| compound | space group | experimental value | theory | volume per atom [Å^3/atom] |
|---|---|---|---|---|
| Pb₅SSe₂Te₂ | I4mm | - | PET-OMat-S (machine-learned potential) | 32.1 |
| Cd₂PSb₃Sn₂ | C2 | - | PBEsol | 31.7 |
| InSnZn | F4̄3m | - | PBEsol | 23.7 |
| niobium tetrachloride | C2/m | volume = 24.57 Å³/atom (diffraction) | LDA | 21.3 |
| Hf4NbMoC2N4 | P1 | - | PET-MAD-S 1.6 (machine-learned potential) | 11.3 |
| Mo₅Nb₄W | P4/mmm | - | r2SCAN | 16.5 |
| Cd₂MgS₂Te | Cm | - | HSE06 | 27.6 |
| S₄SeSn₄ | I4/m | - | r2SCAN | 25.3 |